formula  space group  case  theory  remark  result  observed
K3VO4  I-42m  +2% biaxial strain in the (001) plane, other dimensions held  HSE  -  calculated band gap 5.0 eV  -
BaMgGa3  I-4m2  -  r²SCAN  -  calculated band gap 0.0 eV  -
ordered Ba0.75Sr0.25O2  Imm2, No. 44  -  HSE  -  electron effective mass 0.90 m_e  -
Nb2ZnGa5  Cmmm  -  HSE  -  formation energy -0.4 eV/atom  -
S  C2221  +0.75% biaxial strain in the (001) plane  GLLB-SC  -  calculated smallest direct gap 3.215 eV  -
MgGeN2  P3m1  -1% uniaxial strain along [0001]  r²SCAN  -  energy relative to the unstrained cell 1.102 meV/atom; uniaxial stress, positive in tension -2.731 GPa  -
strontium copper oxide (SrCu2O2)  I4_1/amd, No. 141  -  r²SCAN  -  mean distance to the nearest neighbour 1.964 Å; lattice constant a 5.456 Å; mean distance from Sr to its 6 nearest neighbours 2.637 Å  a = 5.469, c = 9.826 Å (powder)
scandium bismuth sulfide (ScBiS2)  C2/c, No. 15  -2.4% uniaxial strain along [010]  MACE-MPA-0 (machine-learned potential)  -  lowest optical phonon at the zone centre (negative if imaginary) 37.96 cm⁻¹  -
intermetallic RhAl3  Pm-3m, No. 221  -  GGA-PBEsol  -  density of states within about 0.2 eV of the Fermi level 0.300 states/eV per atom; mean Fermi velocity 6.464 10⁵ m/s; shear modulus (Hill average) 52.62 GPa; Young's modulus (Hill average) 141.1 GPa; elastic constant C11 217.4 GPa; elastic constant C12 113.3 GPa  -
CsPSSe2  Immm, No. 71  -0.8% uniaxial strain along [100]  GGA-PBEsol  -  lowest optical phonon at the zone centre (negative if imaginary) 27.36 cm⁻¹  -
CdHg2Te3  Cmc21  -  HSE  -  volume 35 Å³/atom  -
intermetallic HfPt2Au  P4/mmm, No. 123  -  optB88-vdW  -  formation energy -0.7 eV/atom  -
hafnium niobium nitride (HfNb2N)  P4/nmm, No. 129  -  r²SCAN  -  density 10.41 g/cm³; mean distance to the nearest neighbour 2.329 Å; lattice constant a 3.279 Å; lattice constant c 11.23 Å; mean distance from the Nb site to its first shell of neighbours 2.803 Å  -
Hf2Pb  I4/mmm  -  r²SCAN  -  density 13.93 g/cm³; mean distance to the nearest neighbour 3.082 Å; lattice constant a 3.700 Å; lattice constant c 9.829 Å; mean distance from the Hf site to its 14 nearest neighbours 3.290 Å  -
ordered Zr0.5Ti0.5Si  P2_1/m, No. 11  -  GGA-PBEsol  -  lowest optical phonon at the zone centre (negative if imaginary) 160.5 cm⁻¹; electron-phonon coupling constant λ 0.132; electrons' mean free path at 300 K 15.06 nm  -
Na  P63/mmc  -  PET-OMAD-S (machine-learned potential)  -  bulk modulus 8 GPa  Na (phase not stated): bulk modulus = 7.1 GPa (single crystal, 115 K, from single-crystal elastic constants)
Bi2GeO5  Cmc21  +1% biaxial strain in the (001) plane  GGA-PBEsol  without LO-TO splitting  highest zone-center phonon 797 cm-1  -
titanium germanide (TiGe)  Pnma, No. 62  on the lattice of ZrGe  PET-MAD-S 1.6 (machine-learned potential)  without LO-TO splitting  highest zone-center phonon 213 cm-1  -
CsLiZnO2  I-4m2  -  rSCAN  -  formation energy -1.7 eV/atom  -
Ta3W2Nb  P4/mmm  -  SG4  -  density of states within about 0.2 eV of the Fermi level 0.937 states/eV per atom  -
MoW3S4Te4  P3m1, No. 156  -3% biaxial strain in the (0001) plane  r2SCAN+D3(BJ)  -  strain normal to the (0001) plane 1.278 %  -
Na2ZnSnCl6  R3  -  HSE  without LO-TO splitting  highest zone-center phonon 267 cm-1  -
Mg3HgS4  P-43m  +3% biaxial strain in the (110) plane  r²SCAN  -  energy relative to the unstrained cell 12.66 meV/atom; mean in-plane stress, positive in tension 2.888 GPa  -
molybdenum hemicarbide  Pnnm, No. 58  on the lattice of Nb2C  LDA+SOC  -  density of states within about 0.2 eV of the Fermi level 0.658 states/eV per atom  -
Ga5P2As2Sb  R3m  -0.5% biaxial strain in the (10-10) plane  r²SCAN  -  strain normal to the (10-10) plane 0.276 %  -
niobium molybdenum sulfide (NbMo3S8)  R3m, No. 160  -  r2SCAN+D3(BJ)  -  density 4.908 g/cm³; mean distance to the nearest neighbour 2.408 Å; lattice constant a 6.451 Å; lattice constant c 17.95 Å; mean distance from Mo to its 6 nearest neighbours 2.406 Å; mean distance from Nb to its 6 nearest neighbours 2.440 Å  -
Au2AgZn  Pm  -  GGA-PBEsol  -  bulk modulus 141 GPa  -
Sc4CSeS2  P2/m, No. 10  -  GGA-PBEsol  without LO-TO splitting  highest zone-center phonon 461 cm-1  -
1T-SnSe2  P-3m1  at 4 GPa  r2SCAN+rVV10+SOC  -  calculated smallest direct gap 1.299 eV  SnSe2 (CdI2 type (C6), P-3m1) at ambient pressure: smallest direct gap = 1.62 eV (direct transition, optical absorption)
intermetallic Pt3In  Cmmm, No. 65  -  GGA-PBEsol  -  resistivity at 300 K 13 μΩ cm  -
AgGeSb  P6_3mc, No. 186  -  GGA-PBEsol  -  lowest optical phonon at the zone centre (negative if imaginary) 43.09 cm⁻¹  -
HfSi5Mo2Ru4  I4/mmm, No. 139  -  PET-OMAD-S (machine-learned potential)  -  shear modulus (Hill average) 93.06 GPa; Young's modulus (Hill average) 246.9 GPa; elastic constant C11 349.7 GPa; elastic constant C12 187.2 GPa; elastic constant C13 177.9 GPa; elastic constant C33 353.6 GPa  -